First-principles data

NiGaO3 (P63/mmc), -1% biaxial strain in the (11-20) plane by HSEsol (remark: doubtful) -> calculated band gap Eg 1.11 eV
Ba3In2O6 (I4/mmm), +1% biaxial strain in the (110) plane by r2SCAN+D3(BJ)-ATM -> average high-frequency dielectric constant 4.233, polarization-averaged long-wavelength refractive index 2.057
SrSi2 (No. 164) by PET-OMat-S (machine-learned potential) -> Debye temperature ΘD from the average sound velocity 387.2 K; vs expt.: SrSi2 (P4332): Debye temperature = 380 K (polycrystal, from elastic constants, quoted from Hashimoto et al.)
ZnMgPtSb (No. 216), same cell size and shape as LiMgPtSb by DFT-LDA -> average DOS within approximately ±0.2 eV of the Fermi level 0.441 states/eV per atom, mean carrier speed at the Fermi energy 7.656 10⁵ m/s
Sc2InN3 (P21/m) by DFT-LDA (remark: doubtful: it includes the strain energy of another functional's geometry) -> ΔHf -1.53 eV/atom
Tl2CdPbBr6 (R3) by r2SCAN meta-GGA -> calculated band gap Eg 2.74 eV
K2HfRuO6 (No. 225) by MACE-MPA-0 (machine-learned potential) (remark: without LO-TO splitting) -> maximum zone-center phonon frequency (no LO-TO splitting) 791 1/cm
TiMoCN (P-6), on the lattice of ZrMoCN by r2SCAN meta-GGA -> average DOS within approximately ±0.4 eV of the Fermi level 0.451 states/eV per atom
Y4PSb3 (Cmmm) by HSE06 hybrid DFT -> cell volume per atom 27.8 Å3/atom
Mg2Al2Te4Se (P-3m1), +1% uniaxial strain along [1-100], other dimensions held by r2SCAN+D3(BJ) -> total energy per atom referenced to zero strain 0.677 meV/atom, axial stress under uniaxial loading (tensile positive) 0.761 GPa
GeSi10C (No. 156), -1% (0001) biaxial strain by DFT-LDA -> total energy per atom referenced to zero strain 2.607 meV/atom, ⟨σ∥⟩ (tension positive) -2.338 GPa
WOCl4 (No. 79), (001) biaxial strain, ε∥ = +1%, ε⊥ = 0 by r2SCAN+rVV10 -> calculated direct band gap 2.278 eV
Cu2AuIn (P4/mmm) by HISS (remark: without LO-TO splitting) -> maximum zone-center phonon frequency (no LO-TO splitting) 183 1/cm
Ca5NbO6 (No. 12), uniaxial strain ε = +2.4% along [100] by DFT (PBEsol) (remark: without LO-TO splitting) -> maximum zone-center phonon frequency (no LO-TO splitting) 428 1/cm
Kr (P63/mmc), at 3 GPa by SCAN+rVV10 -> cell volume per atom 33.1 Å3/atom
GaAl2N3 (No. 164), uniaxial strain ε = +2% along [11-20] by MACE-MPA-0 (machine-learned potential) -> cell volume per atom 8.9 Å3/atom